| Formula | Space group | System | Functional | Remark | Result | measured |
|---|---|---|---|---|---|---|
| hexagonal germanium carbide | P-6m2 | - | HSE06@PBE | - | calculated electronic band gap 1.30 eV | - |
| hexagonal carborundum | P63/mmc | - | r2SCAN+rVV10 | - | electronic density of states near the Fermi level (within about 0.2 eV) 0.087 states/eV per atom | - |
| spinel Fe2MnO4 | Fd-3m | - | DFT (PBEsol) | not the ground state; doubtful | ΔEf -1.34 eV atom⁻¹ | formation enthalpy -1229 kJ/mol, or -1.8194 eV/atom (298 K) |
| hexagonal AuAg | P-6m2 | (11-20) slab, film 10.1 angstroms in thickness | DFT (PBEsol) | doubtful | electronic density of states near the Fermi level (within about 0.2 eV) 0.261 states/eV per atom | - |
| B20 chromium monosilicide | - | - | DFT (PBE) | - | electronic density of states near the Fermi level (within about 0.2 eV) 1.039 states/eV per atom | - |
| hexagonal tin monocarbide | P63mc | B atom occupying a C lattice site (site 1 of 2), substitution level 1/16 | r2SCAN meta-GGA | - | lattice parameter a 3.574 Å; lattice parameter c 11.74 Å; average of the 4 shortest interatomic distances from the doping site 2.213 Å; lattice volume change on a per-atom basis 0.902 % | - |
| elemental silicon | - | - | revPBE | - | mean atomic volume 20.8 A^3/atom | volume 20.02 Å³/atom (300 K, diffraction) |
| hexagonal Ag3Cd | P63/mmc | neutral Ag on the Cd site, 24-atom supercell | r2SCAN meta-GGA | doubtful | electronic density of states near the Fermi level (within about 0.4 eV) 0.316 states/eV per atom | - |
| rhombohedral cadmium dichloride | R-3m | 2D form, thickness 1 layer | DFT (PBE) | - | electron affinity χ 4.04 eV | - |
| monoclinic SrCu2N2 | P2/m | - | DFT (PBEsol) | - | ΔEf 0.15 eV atom⁻¹ | - |
| monoclinic ZrTi2SnS8 | C2/m | Cl atom occupying a S lattice site (site 4 of 4), x_Cl = 12.5% | PBE+D3(BJ) | - | electronic density of states near the Fermi level (within about 0.4 eV) 0.291 states/eV per atom | - |
| w-boron nitride | - | (11-20) slab, film 3.8 angstroms in thickness | DFT (PBEsol) | - | electron affinity χ 4.14 eV | BN (cubic, F-43m): electron affinity -0.3 eV |
| GaAl5P2As4 | Cm | (010) surface, 12.0 Å film | HSE06@PBE | - | VBM depth below vacuum 5.72 eV | - |
| monoclinic Hf5ZrN6 | P2/m | neutral interstitial O, 24-atom supercell | DFT (PBEsol) | - | electronic density of states near the Fermi level (within about 0.4 eV) 0.263 states/eV per atom | - |
| hexagonal NbWS4 | P-6m2 | neutral interstitial O, 24-atom supercell | r2SCAN meta-GGA | - | electronic density of states near the Fermi level (within about 0.4 eV) 0.274 states/eV per atom | - |
| hexagonal RbAlSiO4 | P63 | neutral Si vacancy defect, 42-atom supercell | DFT (PBE) | - | mean radial shift ⟨Δr⟩ of the defect's first neighbours (negative if inward) 0.269 Å; greatest distance moved by any host atom 0.445 Å | - |
| B3 zinc monoxide | - | - | HSE06@PBE | - | calculated min. direct gap 2.339 eV | band gap 3.27 eV (zinc blende) |
| C14 Be2Cr | - | neutral Be on the Cr site, 36-site supercell, μ_Be at the Be-rich limit | PET-OMat-S (machine-learned potential) | - | defect formation energy 0.64 eV | - |
| orthorhombic PtCu4 | Immm | (0 0 1) slab, film 19.5 angstroms in thickness | DFT (PBE) | - | vacuum work function 4.08 eV | - |
| β-gallium mononitride | - | (1 1 0) slab, film 8.0 angstroms in thickness | DFT-LDA | doubtful: it includes the strain energy of another functional's geometry | surface formation energy 2.13 J/m^2 | - |
| B20 ruthenium monosilicide | - | Ni atom occupying a Ru lattice site, substitution level 1/32 | DFT (PBE) | - | lattice parameter a 4.729 Å; average of the 13 shortest interatomic distances from the doping site 2.675 Å; lattice volume change on a per-atom basis -0.434 % | - |
| trigonal LiCaGaAs2 | P3m1 | (11-20) slab, film 8.3 angstroms in thickness | HSE06 hybrid DFT | - | calculated min. direct gap 1.304 eV | - |
| GeBi2Te4 | R3m | neutral Ge vacancy, 28-atom cell, from the pure elements | r2SCAN+rVV10 | - | defect formation energy 1.01 eV | - |
| half-Heusler TaFeSb | F-43m | (110) surface, 10.4 Å film | WC | - | vacuum work function 4.25 eV | - |
| trigonal LiMg2 | P-3m1 | (10-10) slab, film 10.9 angstroms in thickness | DFT (PBEsol) | - | average nearest-neighbour interatomic distance 3.048 Å; slab thickness d between the centres of the outermost atoms 9.003 Å; shortest interatomic distance d_min 2.993 Å | - |
| tetragonal Sc2ZnPb | P4/mmm | (1 1 0) slab, film 7.4 angstroms in thickness | DFT (PBEsol) | - | vacuum work function 4.01 eV | - |
| θ-aluminium oxide | C2/m | (1 0 0) slab, film 11.5 angstroms in thickness | DFT (PBE) | - | electron affinity χ 2.62 eV | Al2O3 (phase not stated): electron affinity 1.92 eV |
| tetragonal RhPtPb4 | I422 | - | DFT (PBE) | - | bulk modulus B 76 GPa | - |
| rhombohedral VAlO3 | R-3 | (0001) slab, film 9.1 angstroms in thickness | DFT (PBEsol) | - | magnetic moment per atom 0.40 μB/atom | - |
| trigonal CoNi2Al3 | P-3m1 | (10-10) slab, film 14.0 angstroms in thickness | DFT (PBE) | - | electronic density of states near the Fermi level (within about 0.2 eV) 0.623 states/eV per atom | - |
| orthorhombic Mo2S3Se | Pmn21 | 2D form, 2L | DFT-LDA | doubtful | electron affinity χ 4.91 eV | - |
| orthorhombic K4Li2AsP | Amm2 | - | HSE06 hybrid DFT | doubtful: it includes the strain energy of another functional's geometry | energy of mixing ΔE_mix (reference states: K2LiAs and K2LiP, both in space group Cmcm) 0.595 meV per atom | - |